Calculated properties

We ran GGA-PBE on MnCa4S5 (space group P-6m2) and found that its magnetization M is 0.50 μB per atom.
When Ta5Cr3Al2C6 (space group P3m1) (+3% biaxial strain in the (0001) plane, other dimensions held) is calculated with GGA-PBE (remark: doubtful), the magnetization M is 0.34 μB per atom.
We ran GGA-PBE on cubic BaFeO3 (+1% biaxial strain in the (001) plane) and found that its magnetization M is 0.70 μB per atom. When unstrained BaFeO3 (cubic perovskite, Pm-3m) is measured, the saturation moment per atom is 0.7 μB (powder, in a saturating field, magnetisation).
When a sheet of MnPS3 is calculated with DFT-LDA (remark: not the ground state), the magnetization M is 0.91 μB per atom.